cuprite (dicopper oxide) by DFT-r2SCAN => cell volume per atom 12.9 Å³ per atom [lab value: volume = 12.96 Å³/atom (diffraction)]